Computed values

Hf2FeN (R3m) / HSE06 / maximum local spin moment 2.488 Bohr magnetons
Ag4SiGeS6 (P1) / PET-OMat-S (machine-learned potential) / atomic volume 22 Å3/atom
A15 V3Au (Pm-3n), +2% uniaxial strain along [110] / BLYP / DOS within ~0.2 eV of E_F 1.777 states/eV per atom
PdMn4Sc5 (P4/mmm, tetragonal) / MACE-MPA-0 (machine-learned potential) / E_form -0.2 eV per atom
zinc selenide (P4_2/mnm, tetragonal), -1.5% biaxial strain in the (100) plane / Stillinger-Weber (force field) / atomic volume 25 Å3/atom [observed: unstrained ZnSe (F-43m): volume 22.76 Å³/atom (diffraction)]
chalcopyrite CuGaTe2 (I-42d), +1% uniaxial strain along [110] / LDA / theoretical E_gap 0.2 eV [observed: unstrained CuGaTe2 (I-42d): band gap 1.2 eV]
Ti2CoAl5 (P4/mmm) / EAM (force field) / atomic volume 16 Å3/atom
Pd6OsZn (P4/mmm, tetragonal) / MACE-MPA-0 (machine-learned potential) / bulk modulus B_0 175 GPa
BiNi6Ti (P4/mmm, tetragonal) / MACE-MPA-0 (machine-learned potential) / C44 72.18 GPa / Hill-averaged Poisson ratio 0.296 / polycrystalline longitudinal elastic wave velocity v_l 5.131 km s⁻¹ / polycrystalline transverse sound velocity 2.761 km s⁻¹ / Debye temperature from elastic wave velocities 391.8 K
α-antimony telluride, +3.6% shear strain between [11-20] and [1-100] / GW (G0W0@HSE06) / theoretical direct band gap 0.244 eV
CuNiLa2Ge2 (P-6m2, hexagonal), +2% biaxial strain in the (0001) plane / BEEF-vdW / theoretical E_gap 0.0 eV
Hf2ZrMoO8 (P-42m) / LAK / atomic volume 11 Å3/atom
Zn2CoMn (I4/mmm, tetragonal) / WC / DOS within ~0.2 eV of E_F 0.556 states/eV per atom / average v_F 4.194 10⁵ m/s / spin polarisation in the vicinity of the Fermi level -37.73 % / maximum local spin moment 3.164 Bohr magnetons
RuCaBa2O6 (I4/m, tetragonal) / PBEsol+DMFT (remark: not the ground state) / maximum PM-phase persistent d-shell moment 1.407 Bohr magnetons / instantaneous d-shell moment (maximum over sites) 2.089 Bohr magnetons / mass enhancement m*/m 2.188
Hf5Zr3Pt2Cu2 (Cm), at 1.5 GPa / PBEsol / DOS within ~0.4 eV of E_F 0.662 states/eV per atom
InAg6Mg5 (Immm, orthorhombic) / r2SCAN / DOS within ~0.4 eV of E_F 0.252 states/eV per atom / modulus of rigidity (Hill average) 27.33 GPa / Young's modulus E in the Hill approximation 72.96 GPa / Hill-averaged Poisson ratio 0.335 / polycrystalline longitudinal elastic wave velocity v_l 4.050 km s⁻¹ / polycrystalline transverse sound velocity 2.019 km s⁻¹
HfSnSe2Te2 (P3m1), at 1.5 GPa / rev-vdW-DF2 / DOS within ~0.4 eV of E_F 0.358 states/eV per atom
AlPd6Sb (Amm2, orthorhombic) / r2SCAN+SOC / DOS within ~0.4 eV of E_F 0.427 states/eV per atom
Cu5Ni (Cmmm, orthorhombic), at 5 GPa / r2SCAN / Debye temperature from elastic wave velocities 405.0 K
Cu7Pd3 (C2/m, monoclinic) / PBEsol / atomic volume 12 Å3/atom
Cs2YbBrCl3 (Cmmm) / HSE06 / energy per atom referenced to the Immm atomic arrangement -29.11 meV per atom
Ni3Co3PdMn (Amm2, orthorhombic) / PBEsol / E_form 0.1 eV per atom
Ta2MoCo9 (R3m) / revTPSS / DOS within ~0.4 eV of E_F 0.906 states/eV per atom
InFe2Si (P4/mmm, tetragonal), spins ferromagnetic / r2SCAN (remark: doubtful: it relaxed to a cell whose proportions differ from the given one's by over 8%) / DOS within ~0.4 eV of E_F 0.583 states/eV per atom / spin polarisation in the vicinity of the Fermi level -55.38 % / maximum local spin moment 2.045 Bohr magnetons